Measurements on unstrained AlSb (F-43m) find a volume of 28.86 Å³/atom (diffraction). When AlSb (+2% biaxial strain parallel to (111)) is calculated with PET-MAD-S 1.6+D3(BJ) (machine-learned potential), the V/N is 29.9 A^3/atom.
We ran PET-MAD-S 1.6+D3(BJ) (machine-learned potential) on cubic perovskite CsPbF3 and found that its enthalpy of formation is -2.74 eV atom⁻¹.
When ordered In0.375Ga0.625Se0.75S0.25 in P3m1 (-1% biaxial strain parallel to (0001)) is calculated with r²SCAN+D3(BJ), the hole conductivity effective mass (directional harmonic mean) is 0.384 m_0, the strain energy is 1.944 meV/atom and the average of the two in-plane principal stresses (tension taken as positive) is -1.164 GPa.
When Ni3SO6 in R3 is calculated with LDA (remark: not the ground state), the calculated bandgap is 0.25 eV.
When BaFe2PbO6 in P4/mmm is calculated with PBEsol (remark: doubtful: it includes the strain energy of another functional's geometry), the enthalpy of formation is -1.63 eV atom⁻¹.
In the lab, unstrained MoTe2 (P63/mmc) shows a volume of 24.96 Å³/atom (diffraction). When 2H-MoTe2 (+1.5% biaxial strain parallel to (0001)) is calculated with rev-vdW-DF2, the V/N is 25.9 A^3/atom.
As measured, TiSi2 (Cmcm) has a = 3.55, b = 13.49, c = 3.55 Å (film, X-ray diffraction, on the paper's own axes). As measured, unstrained TiSi2 (C49, Cmcm) has a density of 3.85 g/cm³ (X-ray). When C49-TiSi2 (-2% uniaxial strain parallel to [010]) is calculated with PBE, the a-axis length is 3.566 angstrom, the unit cell dimension b is 13.31 angstrom, the lattice parameter c is 3.591 angstrom, the density ρ is 4.056 g cm⁻³, the mean nearest-neighbour (NN) spacing is 2.510 angstrom and the minimum first-shell coordination distance d_min of Ti is 2.591 angstrom.
When HgCd5Te6 in Cm is calculated with HSE06@PBE, the calculated smallest direct gap is 1.079 eV.
Measurements on MoS2 (P63/mmc) at ambient pressure find a highest zone-centre phonon of 470 cm⁻¹ (300 K, infrared reflectivity). We ran MACE-MPA-0+D3(BJ) (machine-learned potential) on rhombohedral MoS2 (at 1 GPa) (remark: without LO-TO splitting) and found that its highest optical phonon frequency at Γ is 492 cm⁻¹.
We ran PBEsol on LaLi2InO4 in C2/m (at 10 GPa) and found that its density ρ is 6.099 g cm⁻³, its mean nearest-neighbour (NN) spacing is 2.079 angstrom and its mean distance between the indium site and the 6 closest atoms is 2.183 angstrom.
We ran r2SCAN on Cu4Al3 in C2/m (+2% biaxial strain in (001), no Poisson relaxation) and found that its mean nearest-neighbour (NN) spacing is 2.576 angstrom, its minimum first-shell coordination distance d_min of Cu is 2.545 angstrom and its d_max from Cu to its first coordination shell is 2.793 angstrom.
We ran PBE on WVSi2 in Pmm2 (+3.6% biaxial strain parallel to (010)) and found that its V/N is 14.6 A^3/atom.
We ran PET-OMat-S (machine-learned potential) on AuSbS2 in R-3m and found that its V/N is 21.0 A^3/atom.
When RuPdGe2 in Pmn21 (-1.5% biaxial strain parallel to (100)) is calculated with RPBE, the strain energy is 6.112 meV/atom and the average of the two in-plane principal stresses (tension taken as positive) is -4.047 GPa.
We ran MACE-MPA-0 (machine-learned potential) on SnSi6C7 in R3m (-1% biaxial strain parallel to (11-20)) and found that its strain energy is 3.317 meV/atom and its average of the two in-plane principal stresses (tension taken as positive) is -4.757 GPa.
In the lab, Li2CuO2 (Immm) shows a volume of 9.62 Å³/atom (diffraction). We ran LDA on Li2CuO2 in Imm2 and found that its V/N is 9.8 A^3/atom.
When La2Ru6InSi3 in Pmm2 is calculated with RPBE (remark: doubtful: it includes the strain energy of another functional's geometry), the enthalpy of formation is -0.40 eV atom⁻¹.
Measurements on CuAlO2 (R-3m) find a static permittivity of 5.5 (single crystal, along c, polarized infrared reflectance). When delafossite CuAlO2 in R-3m is calculated with PBEsol, the εs is 9.5.
We ran PBEsol on Ti3VC2N2 in Cm (-2.4% biaxial strain parallel to (001)) and found that its a-axis length is 9.664 angstrom, its unit cell dimension b is 2.901 angstrom, its lattice parameter c is 5.217 angstrom, its density ρ is 5.684 g cm⁻³, its mean nearest-neighbour (NN) spacing is 2.050 angstrom and its minimum first-shell coordination distance d_min of V is 2.023 angstrom.
We ran SevenNet-l3i5+D3(BJ) (machine-learned potential) on Cd3Be3SSe5 in P3m1 and found that its enthalpy of formation is -0.59 eV atom⁻¹.
When ZrSnO4 in Pc is calculated with PBE, the enthalpy of formation is -2.51 eV atom⁻¹.
We ran LDA on W5N6 in P63/mcm (remark: doubtful: it includes the strain energy of another functional's geometry) and found that its enthalpy of formation is -0.85 eV atom⁻¹.
When ordered In0.25Ga0.75Te0.25Se0.75 in P3m1 ([11-20] axis strained by +3%, remaining dimensions unchanged) is calculated with PBE+D3(BJ), the lowest zone-center optical phonon frequency (negative if imaginary) is 15.98 cm⁻¹.
We ran PBE on ordered Ba0.5Sr0.5ZrO3 in P4/mmm (-1.6% biaxial strain parallel to (110)) and found that its V/N is 14.6 A^3/atom.